Calculated properties

formula & space group & case & functional & remark & result & observed \\
\hline
V$_5$Pt$_4$Pd & P4/mmm & - & DFT-r2SCAN & - & density of states N(E) averaged over approximately E$_F$ ± 0.4 eV 0.794 states/eV per atom & - \\
Ca$_2$Hf$_3$O$_8$ & C2/m & (100) facet, 15.7 Å slab & DFT (LDA) & - & electron affinity χ 0.91 eV & - \\
ordered Ge$_{0.75}$Si$_{0.25}$ & P3 & neutral missing Si atom (v$_\text{Si}$) (site 1 of 3), Ge-rich case, periodic cell with 72 atoms & r2SCAN+SOC & doubtful: it includes the strain energy of another functional's geometry & defect formation energy 2.78 eV & - \\
CaSn$_3$S$_4$ & Cmmm & P at the S position (P$_\text{S}$) (next to 2 Ca and 4 Sn), sublattice concentration 1/16 & rev-vdW-DF2 & doubtful: it includes the strain energy of another functional's geometry & energy of substitution 1.77 eV & - \\
cadmium metastannate & P2$_1$/m & (010) facet, 11.4 Å slab & DFT (LDA) & - & theoretical minimum direct energy gap 0.799 eV & bulk CdSnO3 (Pnma): optical gap 3.0 eV (at an unstated temperature) \\
Mg2ZnCdS3Se & P4/mmm & - & AM05 & - & formation energy per atom -0.89 eV/atom & - \\
Mn$_2$FePdNi$_2$ & P4mm & - & SevenNet-0 (machine-learned potential) & doubtful: it relaxed to a cell whose proportions differ from the given one's by over 8% & isotropic shear modulus μ (Hill approximation) 60.07 GPa; E$_{VRH}$ 158.5 GPa; C$_{11}$ 204.9 GPa; C$_{12}$ 74.82 GPa; C$_{13}$ 138.2 GPa; C$_{33}$ 258.6 GPa & - \\
Pt$_2$Ni$_2$Cu$_5$Al & C2 & (100) facet, 6.3 Å slab & DFT-r2SCAN & - & density of states N(E) averaged over approximately E$_F$ ± 0.2 eV 0.553 states/eV per atom & - \\